First-principles data

## δ′-dititanium nitride, Na substituting for Ti, 1 in every 20 substituted
HSE06 results
remark: doubtful: it includes the strain energy of another functional's geometry
ΔE_sub: 3.71 eV

## ThCr2Si2-type SrCo2Si2
r²SCAN results
a-axis length: 3.904 Å
cell length c: 10.86 Å
experimental value: a = 3.974 Å (powder X-ray diffraction)

## titanium manganese antimonide TiMnSb (Pnma), (001) surface, 11.7 Å thin film
PBEsol+DMFT results
maximum long-time d-shell magnetic moment in the paramagnetic phase: 3.764 μB
largest equal-time local magnetic moment of any d shell: 3.849 μB

## Ir-Co-Al compound IrCo2Al (P4/mmm), (110) surface, 9.2 Å thin film
LDA results
net magnetization: 0.38 μB/atom